DFT results

compound; symmetry; case; method; result; expt.
AlAu3Mg; Pmmm, No. 47; -; r2SCAN meta-GGA; "Au 5d orbital occupancy per atom 9.7; band center ε_5d − EF of occupied Au states -5.21 eV; Al 3p orbital occupancy per atom 2.6; band center ε_3p − EF of occupied Al states -4.42 eV"; -
CuNZr2; Cmcm, No. 63; -; r2SCAN meta-GGA; maximum ρλ over the transport axes 35.0 ×10⁻¹⁶ Ω m²; -
TiV6Mn2; C2/m; -; r2SCAN meta-GGA; net magnetization 0.00 μB/atom; -
Sc5PtAg4; P4/mmm; -; r2SCAN meta-GGA; "volume-specific absorption cross-section σ_abs/V of a small sphere in H₂O (400–700 nm) 29 μm²/μm³; volume-specific absorption cross-section σ_abs/V of a small sphere in H₂O (700–1350 nm) 9.4 μm²/μm³"; -
Ir2NbSi; Cmcm, No. 63; -; r2SCAN meta-GGA; "Ir 5d orbital occupancy per atom 8.0; band center ε_5d − EF of occupied Ir states -3.76 eV; Nb 4d orbital occupancy per atom 4.2; band center ε_4d − EF of occupied Nb states -3.18 eV; Si 3p orbital occupancy per atom 2.8; band center ε_3p − EF of occupied Si states -5.32 eV"; -
hexagonal Sc3In; P63/mmc; -; r2SCAN meta-GGA; "Sc 3d orbital occupancy per atom 1.8; band center ε_3d − EF of occupied Sc states -1.09 eV; In 5s orbital occupancy per atom 1.2; band center ε_5s − EF of occupied In states -5.89 eV; In 5p orbital occupancy per atom 2.9; band center ε_5p − EF of occupied In states -1.91 eV"; -
Ba5Sr7; Pmm2, No. 25; -; r2SCAN meta-GGA; "Ba 5p orbital occupancy per atom 6.0; band center ε_5p − EF of occupied Ba states -14.68 eV"; -
AlF6Rb3; C2/m, No. 12; -; r2SCAN + SOC; r2SCAN band gap with spin-orbit coupling 7.23 eV; -
Mg2NiRuSb2; Ibam; 121Sb Mössbauer spectrum; r2SCAN meta-GGA; "Sb isomer shift δ (vs. InSb) 1.67 mm/s; Sb Mössbauer quadrupole coupling constant e²qQ 6.52 mm/s; principal component of the electric field gradient at the antimony site -14.9 ×10²¹ V/m²; EFG asymmetry parameter η at the Sb site 0.11"; -
Cl6CrKY; C2/c, No. 15; -; r2SCAN+U+rVV10; "mean Bader effective charge QB of K 0.88 e; mean Bader effective charge QB of Y 2.18 e; mean Bader effective charge QB of Cr 1.40 e; mean Bader effective charge QB of Cl -0.74 e"; -
NiTe2V; Pmna, No. 53; -; r2SCAN+rVV10; "mean atoms-in-molecules (AIM) basin volume for Ni 12.6 Å^3; mean atoms-in-molecules (AIM) basin volume for V 11.2 Å^3; mean atoms-in-molecules (AIM) basin volume for Te 31.8 Å^3"; -
N3Na4Os; Cc, No. 9; -; r2SCAN meta-GGA; "mh* along b 7.0 m₀; a-axis hole mass mh,a 11 m₀"; -
CuScSnTe3; P2_1/m, No. 11; -; r2SCAN+rVV10; "electron mass 3° off the c-axis 0.15 m₀; electron mass parallel to the b-axis 0.61 m₀; electron effective mass at 3° from the normal to the bc plane 1.9 m₀"; -
Ca2O6TaTm; P2_1/c, No. 14; -; r2SCAN shifted to the HSE06 gap; "refractive index at 50° from [001] at a wavelength of 589 nm 1.98; refractive index n along [010] at λ = 589 nm 2.00; refractive index at 589 nm for light polarized at 15° to a 2.00"; -
Ag5Al; Cm; -; r2SCAN meta-GGA; "Ag 4d orbital occupancy per atom 9.8; band center ε_4d − EF of occupied Ag states -5.03 eV; Al 3p orbital occupancy per atom 2.6; band center ε_3p − EF of occupied Al states -3.61 eV"; -
N4NpTa2; Cmcm, No. 63; -; r2SCAN meta-GGA; "closest Ta–N contact distance 2.02 Å; closest Np–N contact distance 2.44 Å"; -
AgBa2Ga; P2_1/m, No. 11; -; r2SCAN meta-GGA; density of states at the Fermi level 0.35 per eV per atom; -
C10H8N2O2S; P-1, No. 2; -; r2SCAN+rVV10; V/N 10.0 A^3/atom; volume = 10.55 Å³/atom (100 K, diffraction)
Ag3Ba4Zn; Pmm2, No. 25; -; r2SCAN meta-GGA; "modulus of elasticity in shear 8.3 GPa; elastic modulus (E) 22.0 GPa; Poisson ratio 0.33; density ρ 5.36 g/cm3; bulk modulus −V(∂P/∂V) 20.7 GPa; universal elastic anisotropy index 0.88"; -
F5Na2Rh; Cmcm, No. 63; -; r2SCAN meta-GGA; "electron effective mass along the a axis 0.27 m₀; effective mass of electrons along the crystallographic c axis 21 m₀"; -
AuGa3La2Pd4; P-4m2, No. 115; -; r2SCAN meta-GGA; "ħω_p (intraband, unscreened) 4.33 eV; lowest of the three principal unscreened plasma energies 3.27 eV; lowest plasmon energy 11.55 eV; plasmonic quality factor −ε1/ε2 at 633 nm 0.45; percentage of solar radiation absorbed by an opaque slab 36 %; daylight transmittance of a 10 nm film 36 %"; -
GeTi2; I4/mcm, No. 140; -; r2SCAN meta-GGA; "absolute value of the nuclear quadrupole coupling constant of germanium 57.5 MHz; max. NQR freq. (Ge) 9.59 MHz"; -
CdGeSr; Pnma, No. 62; -; HSE06 hybrid DFT; theoretical E_gap 0.00 eV; -
Pt3Zn3Ga; R-3m; -; r2SCAN meta-GGA; "plasma frequency 4.83 eV; RMS Fermi velocity 7.30 ×10⁵ m/s; ρλ 16.0 ×10⁻¹⁶ Ω m²; minimum plasma frequency 4.73 eV; ħω_p (max) 5.04 eV; best-axis ρλ 14.9 ×10⁻¹⁶ Ω m²"; -
C12H8Br2CuN4Se2; P-1, No. 2; -; r2SCAN+rVV10; "energy above the ground-state hull 331 meV/atom; E_coh 4.86 eV/atom; density ρ 2.70 g/cm3"; -
Mg2Ag4Ga; P1; -; r2SCAN meta-GGA; "mean atoms-in-molecules (AIM) basin volume for Mg 6.8 Å^3; mean atoms-in-molecules (AIM) basin volume for Ag 23.1 Å^3; mean atoms-in-molecules (AIM) basin volume for Ga 18.6 Å^3"; -
YSn2Te4; Cmcm; -; r2SCAN+rVV10; "imaginary dielectric function ε2 (interband only) at 3 eV 24; imaginary dielectric function ε2 (interband only) at 5 eV 5.9"; -
Ni4PtRh; P4/mmm, No. 123; -; r2SCAN meta-GGA; V/N 12.1 A^3/atom; -
InO2Rb; R-3m, No. 166; -; r2SCAN meta-GGA; V/N 15.5 A^3/atom; -
CsHgPuSe3; Cmcm, No. 63; -; r2SCAN+rVV10; me* 4.90 m₀; -
O13P3W2; P2_1/c, No. 14; -; r2SCAN+U; ΔHf -2.30 eV/atom; -
InPd14Ti; P4/mmm, No. 123; -; r2SCAN meta-GGA; "real part of the relative permittivity at 633 nm -15; optical dielectric constant (imaginary part, 633 nm) 25"; -